First-principles data

| Compound | Symmetry | Case | lab value | Theory | Remark | Result |
|---|---|---|---|---|---|---|
| In2Al2Sb3As | R3m | - | - | PBEsol+SOC | - | average volume per atom 30.2 Å^3/atom |
| Ba2ZnIn | Fm-3m | - | - | PET-OMAD-S (machine-learned potential) | - | average volume per atom 34.8 Å^3/atom |
| Rb2CdF2I2 | I4/mmm, No. 139 | ε_biax = -1.5% in the (001) plane | - | PBEsol | - | calculated minimum direct band gap 2.470 eV |
| CsPSSe2 | Immm, No. 71 | -1.6% axial strain in the [100] direction | - | r²SCAN | - | lowest Γ-point phonon frequency excluding acoustic modes (imaginary reported as negative) 28.09 cm^-1 |
| Hg2SSe | I-42d | - | - | vdW-DF2 | - | average volume per atom 31.9 Å^3/atom |
| CsRbSn2O3 | C2 | on the lattice of CsKSn2O3 | - | HSE06 | - | calculated minimum direct band gap 2.111 eV |
| Be2Cd2STe3 | P-4m2, No. 115 | - | - | SCAN | - | average volume per atom 25.8 Å^3/atom |
| Mg2Pb2SeTe3 | P-4m2, No. 115 | - | - | r²SCAN+rVV10 | - | heat of formation -0.63 eV/atom |
| Cd4Zn3Te7 | R3m | - | - | SCAN+rVV10 | doubtful: it includes the strain energy of another functional's geometry | heat of formation -0.42 eV/atom |
| TaMoIr2 | I-4m2 | on the lattice of TaFeIr2 | - | HSE06 | - | lowest Γ-point phonon frequency excluding acoustic modes (imaginary reported as negative) 115.1 cm^-1 |
| ScAgCd2 | Fm-3m, No. 225 | - | - | r²SCAN | - | a-axis lattice constant 6.801 Å; ρ_calc 7.974 g cm⁻³; mean NN distance 2.945 Å; shortest Cd–X distance (X in the first shell) 2.945 Å; largest Cd–ligand distance in the first coordination shell 2.945 Å |
| Ag2HgGeTe4 | I-42m, No. 121 | - | - | PBEsol | - | heat of formation -0.06 eV/atom |
| cubic perovskite BaMoO3 | Pm-3m, No. 221 | ε_biax = +1.2% in the (001) plane | - | TPSS | - | calculated bandgap 0.00 eV |
| hcp silver | - | ε_biax = +2% in the (11-20) plane | unstrained Ag (P63/mmc): volume = 17.81 Å³/atom (diffraction) | LDA | - | average volume per atom 16.5 Å^3/atom |
| HfMo5Ge2 | P-4m2, No. 115 | - | - | HSE06 | - | near-Fermi-level density of states (DOS, window half-width ≈ 0.2 eV) 0.389 states/eV per atom |
| BeHg2Zn2Se5 | I-4m2, No. 119 | - | - | PBEsol | - | lowest Γ-point phonon frequency excluding acoustic modes (imaginary reported as negative) 25.00 cm^-1; direction-averaged lattice contribution to the thermal conductivity at 300 K 2.160 W/(m K); κ_lat ⊥ c at 300 K 2.610 W/(m K); Tr(κ_L)/3 at 300 K with zero isotopic mass variance 2.189 W/(m K) |